crystal	space group	system	functional	result	experiment
Al$_2$O$_3$ (aluminum(III) oxide)	R3m, #160	biaxial ε$_∥$ = -1%, (0001) plane	GGA-PBE	minimum optical phonon frequency ω$_{min}$ at the Γ point (imaginary modes negative) 220.9 cm^-1	-
Ge2MnS4	-	sheet	DFT-LDA	formation energy from the elements -0.43 eV atom⁻¹	-
Co$_2$WTeO$_8$	P2, #3	-	GGA-PBE	formation energy from the elements -1.28 eV atom⁻¹	-
In$_6$PAs$_2$Sb$_3$	Cm, #8	biaxial ε$_∥$ = -1%, (100) plane	GGA-PBE	atomic volume 26.4 Å³ per atom	-
Ca$_2$PbSn$_5$	Pmmm, #47	-	GGA-PBE	N(E) within ~0.2 eV of E$_F$ 0.351 states/eV per atom	-
In$_2$GaPAs$_2$	Cm, #8	-	DFT-LDA	minimum optical phonon frequency ω$_{min}$ at the Γ point (imaginary modes negative) 57.47 cm^-1	-
BaAlGa	P-6m2, #187	-	GGA-PBEsol	elastic Debye temperature θ$_D$ 256.9 K	-
Hf5GaSn3	P63/mcm	-	rev-vdW-DF2	N(E) within ~0.4 eV of E$_F$ 0.545 states/eV per atom	-
CoNiGeSi	Pmm2, #25	biaxially strained by -3% in the (100) plane, cell otherwise fixed	r²SCAN	average nearest-neighbor distance ⟨d$_{NN}$⟩ 2.282 Å; minimum first-shell coordination distance d$_{min}$ of Co 2.302 Å; longest Co–neighbour distance in the first coordination sphere 2.963 Å	-
Zn$_3$InAlO$_6$	R3m, #160	-3.6% uniaxial strain parallel to [1-100]	GGA-PBEsol	strain energy E$_s$ 6.989 meV/atom; longitudinal stress in uniaxial tension (+) or compression (−) -5.087 GPa	-
Sn$_3$CdO$_4$	C2/m, #12	-	rev-vdW-DF2	ρ$_{calc}$ 6.691 g/cm^3; average nearest-neighbor distance ⟨d$_{NN}$⟩ 2.204 Å; unit-cell edge length a 4.898 Å; lattice constant b 4.633 Å; c 23.32 Å; lattice angle β of the conventional cell 92.54 deg	-
MoN (molybdenum mononitride)	P6$_3$mc, #186	-	GGA-PBEsol	compression modulus 280 GPa	MoN (hexagonal delta, P63mc): bulk modulus 335 GPa (powder, synchrotron XRD in diamond-anvil cell)